Simulation summary

Sr3Li4Si2N6 (No. 12), gap: HSE06 by the Bethe-Salpeter equation (on r²SCAN's bands) => lowest singlet exciton binding energy from the Bethe–Salpeter equation 0.345 eV, energy of the first bright exciton relative to the lowest singlet exciton 0.000 meV, energy difference ΔE between the first non-dark singlet state and the lowest singlet state 0.000 meV, total oscillator strength f_tot of the first bright exciton 0.61 per nm³, first bright exciton's oscillator strength in its most strongly absorbed polarisation 1.8 per nm³, exciton singlet–triplet splitting 24.9 meV
InBi3S6 (No. 160) by AMSET without the carriers' screening of phonons (r²SCAN's bands fitted to HSE06's, with spin-orbit coupling) => fraction of hole scattering due to polar phonons in the pure crystal at 900 K 92 %, ratio of the maximum p-type power factor along the best axis to the worst-axis power factor at the same carrier concentration (AMSET, 900 K) 3.0, doping-optimised p-type AMSET power factor along the most favourable axis at 900 K 5.8 μW/(cm K²), σ (p = 10¹⁹ cm⁻³, 900 K, AMSET) 4 S/cm, AMSET-calculated mobility at 900 K for a hole concentration of 10¹⁹ cm⁻³ 3 cm²/Vs
ZnAgBa (No. 194), (10-13) facet by r2SCAN => E_vac − E_F 2.62 eV
Al3Fe14Dy2 (No. 166) by r2SCAN => atomic volume 14.1 Å³/atom
ScNbGe (I4/mmm), gap: HSE06, wavelength: 365, period: 100, width: 30, height: 150 by PBEsol, with independent particles => n_film(365 nm) 2.65, 365 nm k value of the film 2.37
B3 beryllium telluride by HSE06 => formation enthalpy -0.50 eV/atom
AlBa3P3 (No. 64), (100) facet by r²SCAN+rVV10 => surface formation energy 0.52 J/m²
Bi5ThLa4 (No. 87) by r²SCAN+rVV10 => incompressibility 59 GPa
Ca2RaO3 (No. 164) by r2SCAN => mass per unit volume 5.89 g/cm3, signed distance to the hull of all other phases (positive above) 131 meV atom⁻¹, E_coh 5.22 eV/atom
olivine-type magnesium thioaluminate by r2SCAN => formation enthalpy -1.40 eV/atom
Sb2TeSe2 (No. 62) by r²SCAN+rVV10 => modulus of rigidity (G) 14 GPa, Young modulus 36 GPa
Sb3AsTe6 (No. 11) by r²SCAN+D4 => mass per unit volume 5.90 g/cm3, signed distance to the hull of all other phases (positive above) 43 meV atom⁻¹
ordered CdSe0.5S0.5 (No. 122) by r2SCAN => mass per unit volume 5.16 g/cm3, signed distance to the hull of all other phases (positive above) 4 meV atom⁻¹, E_coh 2.68 eV/atom
MgHg2CdTe4 (I-42m) by HSE06 => calculated minimum direct energy gap 1.05 eV
ordered Ta0.5Nb0.5ON (No. 4) by r2SCAN => mass per unit volume 8.64 g/cm3, signed distance to the hull of all other phases (positive above) 0 meV atom⁻¹, E_coh 7.03 eV/atom
Heusler SnFeRu2 by r2SCAN => largest atomic magnetic moment 3.35 Bohr magnetons, saturation magnetization 0.86 T, magnitude of the spin polarization at the Fermi level 8 %; vs measured: ordered moment 3.16 μB (for Fe, at 15 K, by neutron diffraction, on a powder), saturation moment per atom 0.825 μB (Heusler, 77 K, in a field of 7 kOe)
LaB2C2 (No. 127), (112) facet by r2SCAN => surface formation energy 1.70 J/m²
Ag3PSe4 (Pmn21), (010) surface by r²SCAN+rVV10 => ionization potential (IP) 5.27 eV
Nb2AsS10 (No. 18) by r²SCAN+D4 => atomic volume 25.9 Å³/atom
Ti3Mg (No. 194) by r2SCAN => root mean square Fermi velocity 2.95 10⁵ m/s, plasma frequency along the a axis 1.45 eV, Drude plasma frequency for E ∥ b 1.45 eV, ω_p (E ∥ c) 2.55 eV
Al2BeSiN4 (No. 121) by AMSET without the carriers' screening of phonons (r²SCAN's bands fitted to HSE06's, with spin-orbit coupling) => AMSET hole drift mobility at T = 900 K 3 cm²/Vs, (S²σ)_max for hole doping (AMSET, T = 900 K) 18.7 μW/(cm K²), AMSET thermopower at 900 K for 10¹⁹ cm⁻³ hole doping 620 μV K⁻¹, p-type zT_max at 900 K for an assumed κ_lat 1.19, AMSET hole mobility along the second-best axis at 900 K 3 cm²/Vs, inverse hole lifetime due to polar phonons in the impurity-free crystal at 900 K 294.2 per ps
NiMgGe2O6 (No. 146), element: O by harmonic phonons in HSE06 (as a correction to r²SCAN's, with PBEsol+U's Born charges) => rms vibrational amplitude of oxygen along a single axis at 0 K with the HSE06 hybrid functional 0.0492 Å, rms vibrational amplitude of oxygen along a single axis at 298 K with the HSE06 hybrid functional 0.064 Å
CdAlSbTe (Pmn21) by r2SCAN => net spin moment 0.00 μB/atom
4H-carborundum, (0001) facet by r2SCAN (remark: may be polar) => surface formation energy 4.30 J/m²; vs measured: SiC (phase not stated): mean surface energy 2.8 J/m² (ceramic)